Computed values

crystal	symmetry	lab value	method	remark	result
In₂RhLi	Fm-3m, cubic	-	GGA-PBEsol	without LO-TO splitting	highest phonon wavenumber at q = 0 (without LO–TO splitting) 341 1/cm
CoW₄Sc₉	P6₃/mmc, hexagonal	-	GGA-PBE	-	calculated lowest unoccupied minus highest occupied band energy on the Brillouin-zone sampling grid (can exceed the band gap, 0 if smaller than 0.1 eV) 0.00 eV
perovskite-type RbNbO3	Amm2	volume 13.63 Å³/atom (300 K, diffraction)	GGA-PBEsol	-	average volume per atom 13.4 Å3/atom
Co₃P₂O₉	I4cm, tetragonal	-	PBE+U	-	a-axis length 9.108 angstrom; c 8.947 angstrom